HSE06+D3 gives AsS (C2/c) (under an applied pressure of 1.5 GPa) a mean atomic volume of 23.6 Å³ per atom. In experiments on AsS (C2/c) at ambient pressure, the volume is 25.21 Å³/atom (diffraction).
rev-vdW-DF2 predicts that AsBIn₄N₄ (R3m) has a mean atomic volume of 16.1 Å³ per atom.
PET-OMAD-S (machine-learned potential) predicts that AuAsTe (C2/c) (remark: doubtful: it relaxed to a cell whose proportions differ from the given one's by over 8%) has a mean atomic volume of 23.8 Å³ per atom.
vdW-DF3-opt1 gives Au₂Ga₂Pb (P6₃/mmc) a mean atomic volume of 21.6 Å³ per atom.
rVV10 predicts that C₄₈H₂₆N₂₀ (P-1) (under an applied pressure of 4.5 GPa) has a mean atomic volume of 9.0 Å³ per atom. In the lab, C48H26N20 (P-1) at ambient pressure shows a volume of 10.90 Å³/atom (200 K, diffraction).
r2SCAN meta-GGA gives GeSi₆Sn (P1) a mean atomic volume of 22.0 Å³ per atom.
DFT (PBEsol) predicts that Cd4Te3Se (P-43m) (+1.6% biaxial strain in the (001) plane) has a mean atomic volume of 32.6 Å³ per atom.
SevenNet-0 (machine-learned potential) gives Co₃Ga₆Ni₂Rh (I4/mmm) (+3% (110) biaxial strain) a mean atomic volume of 12.7 Å³ per atom.